Calculated properties

| Formula | Space group | Case | Method | Remark | Result | measured |
|---|---|---|---|---|---|---|
| La2FeIn6Sn2 | P4/mmm | - | DFT-PBE | - | cell length a 4.768 angstrom; c 12.44 angstrom | - |
| beta-tin nitride | P6_3/m | uniaxial strain ε = -0.75% along [0001] | DFT-PBE | - | cell length a 8.956 angstrom; c 3.446 angstrom; crystallographic density Dx 5.718 g/cm3; mean nearest-neighbour (NN) spacing 2.050 angstrom; shortest Sn–neighbor distance in the first coordination shell 2.048 angstrom; longest Sn–X distance (X = first-shell neighbor) 2.077 angstrom | unstrained Sn3N4 (γ, spinel, Fd-3m): density = 7.42 g/cm³ |
| GeSi2N4 | Pm | ε_biax = -0.5% in the (100) plane | DFT-PBEsol | - | cell length a 7.779 angstrom; b lattice parameter 2.962 angstrom; c 7.755 angstrom; crystallographic density Dx 3.942 g/cm3; mean nearest-neighbour (NN) spacing 1.752 angstrom; shortest Si–neighbor distance in the first coordination shell 1.727 angstrom | - |
| AgCdInSb2 | Cmc2_1 | ε_biax = -1% in the (001) plane | DFT-PBE | - | cell length a 4.261 angstrom; b lattice parameter 17.08 angstrom; c 7.167 angstrom; crystallographic density Dx 7.368 g/cm3; mean nearest-neighbour (NN) spacing 2.924 angstrom; shortest In–neighbor distance in the first coordination shell 2.979 angstrom | - |
| Au | Fm-3m | - | DFT (LDA) | - | cell length a 4.054 angstrom; crystallographic density Dx 19.64 g/cm3; mean nearest-neighbour (NN) spacing 2.867 angstrom | a = 4.08 Å (fcc), density = 19.3 g/cm³ (pure) |
| Fe2OS | R-3m | - | DFT-PBEsol | not the ground state | cell length a 3.220 angstrom; c 15.24 angstrom; crystallographic density Dx 5.817 g/cm3; mean nearest-neighbour (NN) spacing 2.180 angstrom | - |
| B3 aluminum antimonide | - | - | DFT-PBE | - | cell length a 6.232 angstrom; crystallographic density Dx 4.082 g/cm3; mean nearest-neighbour (NN) spacing 2.698 angstrom; shortest Sb–neighbor distance in the first coordination shell 2.698 angstrom; longest Sb–X distance (X = first-shell neighbor) 2.698 angstrom | a = 6.133 Å, density = 4.18 g/cm³ (solid at its melting point) |
| PbGeCSe | P3m1 | - | rev-vdW-DF2 | - | cell length a 3.252 angstrom; c 8.748 angstrom; crystallographic density Dx 7.686 g/cm3; mean nearest-neighbour (NN) spacing 2.217 angstrom | - |
| YRu2Si2 | I4/mmm | at a pressure of 4 GPa | DFT-PBEsol | - | cell length a 4.108 angstrom; c 9.418 angstrom; crystallographic density Dx 7.256 g/cm3; mean nearest-neighbour (NN) spacing 2.499 angstrom; shortest Si–neighbor distance in the first coordination shell 2.343 angstrom; longest Si–X distance (X = first-shell neighbor) 2.454 angstrom | YRu2Si2 (ThCr2Si2-type body-centered tetragonal, I4/mmm) at ambient pressure: a = 4.158, c = 9.546 Å (quoted experimental structure) |
| K5AuO2I2 | Pbam | - | DFT-PBEsol | - | cell length a 7.126 angstrom; b lattice parameter 13.89 angstrom; c 5.455 angstrom; crystallographic density Dx 4.171 g/cm3; mean nearest-neighbour (NN) spacing 2.646 angstrom; shortest O–neighbor distance in the first coordination shell 2.019 angstrom | a = 7.204, b = 14.027, c = 5.511 Å (diffraction, on the paper's own axes) |
| CoNiGeSi | Pmn21 | - | DFT-PBE | - | cell length a 3.248 angstrom; b lattice parameter 5.323 angstrom; c 5.877 angstrom; crystallographic density Dx 7.136 g/cm3; mean nearest-neighbour (NN) spacing 2.308 angstrom; shortest Co–neighbor distance in the first coordination shell 2.355 angstrom | - |
| SnGe | I-4m2 | at a pressure of 4 GPa | DFT-PBEsol | - | cell length a 5.361 angstrom; c 2.983 angstrom; crystallographic density Dx 7.412 g/cm3; mean nearest-neighbour (NN) spacing 2.782 angstrom; shortest Sn nearest-neighbor distance 2.782 angstrom | - |